Calculations on Cd3Hg2S3Te2 (#119) with r²SCAN yield a bulk modulus B0 of 51 GPa.
Calculations on YZnIn (C2/m) with PET-OMAD-S (machine-learned potential) yield a bulk modulus B0 of 69 GPa.
Calculations on Cu3Au-type HfIr3 with HSE yield a bulk modulus B0 of 308 GPa. Experiment gives HfIr3 (Pm-3m) a bulk modulus of 279 GPa (powder, high-pressure X-ray diffraction).
Calculations on L12 AgCu3 (at the lattice parameters of PdCu3) with r²SCAN yield a bulk modulus B0 of 179 GPa.
Calculations on AgCo3Al4 (#123) with GGA-PBEsol yield a bulk modulus B0 of 159 GPa.
Calculations on Al5AgSeS7 (#160) with PET-OMat-S (machine-learned potential) yield a bulk modulus B0 of 78 GPa.
Calculations on WMoPt2 (Cmmm) with SevenNet-l3i5 (machine-learned potential) yield a bulk modulus B0 of 286 GPa.
Calculations on Y6FeAs2 (#189) with GGA-PBEsol yield a bulk modulus B0 of 65 GPa.